## HfSiC2 [R3m]
PET-MAD-S 1.6 (machine-learned potential) results
volume: 13.1 Å³ per atom

## ordered InAs0.5Sb0.5 [R-3m, No. 166]
DFT (PBE) results
volume: 26.4 Å³ per atom

## Ga2Al3P2As3 [Imm2, No. 44]
DFT (PBEsol) results
volume: 21.8 Å³ per atom

## RbZnBr3 [P63/mmc, No. 194]
RPBE results
volume: 33.4 Å³ per atom

## HfZr3C3N [Amm2]
DFT (PBE) results
volume: 12.7 Å³ per atom

## HgZn3Te2Se2 [Cm]
r2SCAN meta-GGA results
volume: 27.2 Å³ per atom

## rock salt silver monobromide [Fm-3m, No. 225]
AM05 results
volume: 23.3 Å³ per atom
measured: volume = 24.04 Å³/atom (diffraction)

## Hf4NbC5 [I4/mmm, No. 139]
PET-OMat-S (machine-learned potential) results
volume: 12.3 Å³ per atom